Simulation summary

RhRu7 (space group Amm2), +3.6% shear strain between [001] and [100] by r²SCAN → DOS within ~0.2 eV of E_F 0.821 states/eV per atom, energy difference ΔE with respect to the unstrained lattice 10.26 meV atom⁻¹, τ_shear 6.822 GPa
Hf3SnO8 (space group Amm2), on the lattice of Hf3TiO8 by PW91 → calculated direct gap E_g,dir 3.365 eV
CsCl-type PdLi by r²SCAN → DOS within ~0.2 eV of E_F 0.286 states/eV per atom, Fermi-surface average of v_F 8.452 10⁵ m/s
ordered HfS1.75Te0.25 (space group R3m) by GGA-PBEsol → atomic volume 23.0 Å³/atom
La2YLuO6 (space group P21/c), +1% biaxial strain in the (001) plane by GGA-PBE → lattice constant a 5.920 Å, lattice parameter b 6.119 Å, c 10.28 Å, D_calc 6.955 g/cm3, average nearest-neighbor distance 2.260 Å, d_min(O–first shell) 2.213 Å
TaBiO4 (space group Cmcm) by DFT-LDA → D_calc 9.139 g/cm3, average nearest-neighbor distance 2.022 Å, lattice constant a 3.900 Å, lattice parameter b 15.21 Å, c 5.563 Å, mean Ta-site bond distance (CN = 6) 1.975 Å; vs lab value: TaBiO4 (phase not stated): density = 9.149 g/cm³ (from XRD lattice parameters)
ordered PbZr0.5Ti0.5O3 (space group Pmm2), +1.5% biaxial strain in the (010) plane by MACE-MPA-0 (machine-learned potential) (remark: doubtful: it relaxed to a cell whose proportions differ from the given one's by over 8%) → energy difference ΔE with respect to the unstrained lattice 2.291 meV atom⁻¹, mean biaxial stress (tension positive) 1.599 GPa
ordered Ga0.5Al1.5BAs3 (space group Cm), -1% biaxial strain in the (001) plane by rSCAN → CBM effective mass 0.24 m₀
In2Sc2YN5 (space group Imm2), +2% biaxial strain in the (001) plane by DFT-LDA → lowest zone-center optical phonon frequency (negative if imaginary) 93.90 cm-1
NbO (space group Pm-3m) by MACE-MPA-0 (machine-learned potential) → atomic volume 12.8 Å³/atom; vs lab value: volume = 12.44 Å³/atom (diffraction)
HfSrO3 (space group Cmcm), -1% uniaxial strain along [100] by GGA-PBE → CBM effective mass 0.59 m₀
GeSi2O6 (space group C222), +1% biaxial strain in the (001) plane by HSE06@PBE → calculated band-gap energy 6.70 eV
NiCu7 (space group Fm-3m), -2.4% biaxial strain in the (001) plane by GGA-PBEsol → atomic volume 11.0 Å³/atom
LiBiTi2O6 (space group P4/mmm) by DFT-LDA → calculated band-gap energy 1.89 eV
In3CuAs2Se2 (space group P-4m2) by GGA-PBEsol → lattice constant a 4.229 Å, c 11.71 Å, D_calc 5.676 g/cm3, average nearest-neighbor distance 2.544 Å
ordered GeS0.25Se0.25Te0.5, 2D slab, +3% biaxial strain in its plane by HSE06@PBE → calculated direct gap E_g,dir 1.092 eV